Computed values

Q: What does r²SCAN give for Ca₉In₃O₂ in No. 164?
A: The mean atomic volume is 25.7 Å³ per atom.

Q: What does GGA-PBEsol give for V4Mo2C5 in C2/m?
A: The mean atomic volume is 10.0 Å³ per atom.

Task: estimate the r²SCAN result for N₁₆TiZn₈Zr₇ in No. 6.
Answer: mean atomic volume 13.3 Å³ per atom

Q: What does r²SCAN give for Ca₄O₉Ta₂ in No. 165?
A: The mean atomic volume is 13.4 Å³ per atom.

Task: estimate the r²SCAN result for Au₅Fe₂Ir in No. 123.
Answer: mean atomic volume 15.9 Å³ per atom

Task: estimate the r²SCAN result for Ba₂Nb₄O₉Ti in No. 123.
Answer: mean atomic volume 13.1 Å³ per atom

Task: estimate the r²SCAN result for AgGaGeSiAs4 in I-4.
Answer: mean atomic volume 22.9 Å³ per atom

Q: What does r²SCAN give for Ba6SrZr(BO3)6 in R-3?
A: The mean atomic volume is 14.6 Å³ per atom.

Q: What does HSE06+D3 give for CdI2-type magnesium chloride?
A: The mean atomic volume is 21.4 Å³ per atom.
Experiment gives it a volume of 22.68 Å³/atom (diffraction).

Q: What does r²SCAN give for KAsP2O7 in P-1?
A: The mean atomic volume is 13.6 Å³ per atom.

Task: estimate the r²SCAN result for Hf3C2N in Immm.
Answer: mean atomic volume 12.2 Å³ per atom

Q: What does r²SCAN+U give for Cu₂O₁₁Pa₄ in No. 20?
A: The mean atomic volume is 16.1 Å³ per atom.

Q: What does r²SCAN+rVV10 give for Pb2CdGeTe4 in R-3m?
A: The mean atomic volume is 30.4 Å³ per atom.

Task: estimate the r²SCAN+U result for O₃TiTl₂ in No. 15.
Answer: mean atomic volume 18.4 Å³ per atom

Q: What does HSE give for LuN₄Sr₂Ta in No. 13?
A: The mean atomic volume is 14.4 Å³ per atom.

Q: What does r²SCAN+U give for BCoCu₂O₅ in No. 14?
A: The mean atomic volume is 9.2 Å³ per atom.

Q: What does r²SCAN give for Pd₆Sb₂Si in No. 189?
A: The mean atomic volume is 16.4 Å³ per atom.

Task: estimate the r²SCAN result for alpha-ZrNCl in Pmmn.
Answer: mean atomic volume 20.6 Å³ per atom
In experiments on ZrNCl (R-3m), the volume is 17.29 Å³/atom (diffraction).

Q: What does r²SCAN give for ZrGe2O6 in P42/mnm?
A: The mean atomic volume is 10.5 Å³ per atom.

Q: What does r²SCAN give for CN₇OV₉ in No. 187?
A: The mean atomic volume is 8.6 Å³ per atom.

Task: estimate the r²SCAN result for Ta10Ga5GeC2 in Pmma.
Answer: mean atomic volume 15.1 Å³ per atom

Q: What does r²SCAN give for eta-MgZn₂ in No. 194?
A: The mean atomic volume is 15.9 Å³ per atom.
When MgZn2 (P63/mmc) is measured, the volume is 16.23 Å³/atom (diffraction).

Q: What does HSE give for CaP₂SrZn in No. 36?
A: The mean atomic volume is 24.4 Å³ per atom.

Task: estimate the r²SCAN result for Sc2Zr3N4 in P-3m1.
Answer: mean atomic volume 13.1 Å³ per atom

Task: estimate the r²SCAN result for Ag₆Ge₂NiO₆ in No. 162.
Answer: mean atomic volume 13.0 Å³ per atom

Q: What does r²SCAN give for distrontium cerate in No. 55?
A: The mean atomic volume is 16.3 Å³ per atom.

Q: What does HSE give for Bi₃Cd₃Cu₉S₁₃Sn in No. 146?
A: The mean atomic volume is 21.1 Å³ per atom.

Q: What does r²SCAN give for B₁₅Ta₁₆ in No. 63?
A: The mean atomic volume is 11.5 Å³ per atom.

Q: What does r²SCAN give for HMoV₂ in No. 119?
A: The mean atomic volume is 11.2 Å³ per atom.

Q: What does r²SCAN give for Sr2CaSbO6 in P21/c?
A: The mean atomic volume is 14.3 Å³ per atom.

Q: What does r²SCAN give for LaO₄Sr₃ in No. 129?
A: The mean atomic volume is 17.1 Å³ per atom.

Task: estimate the r²SCAN result for O₁₂ReSm₆ in No. 14.
Answer: mean atomic volume 14.7 Å³ per atom